Computed values

Calculations on ordered AlAs0.875P0.125 (P3m1) with SevenNet-l3i5 (machine-learned potential) yield a V/N of 23 Å³/atom.
With PBE, we obtain for MnCo2Au (Pmm2) a V/N of 13 Å³/atom.
With MACE-MPA-0+D3(BJ) (machine-learned potential), we obtain for Mg2Cd6Se4Te3S (Cm) a V/N of 30 Å³/atom.
Calculations on MgCd3SSeTe2 (Pmm2) with PET-MAD-S 1.6+D3(BJ) (machine-learned potential) yield a V/N of 30 Å³/atom.
Experiment gives Te (P3121) a volume of 33.77 Å³/atom (diffraction). With r²SCAN+rVV10, we obtain for tellurium-I a V/N of 34 Å³/atom.
Calculations on SnGeSTe (R3m) with PBEsol yield a V/N of 25 Å³/atom.
With r2SCAN, we obtain for ScNbO4 (I-4m2) a V/N of 13 Å³/atom.
Calculations on VSnSSe3 (Cm) with PBE+D3(BJ) yield a V/N of 22 Å³/atom.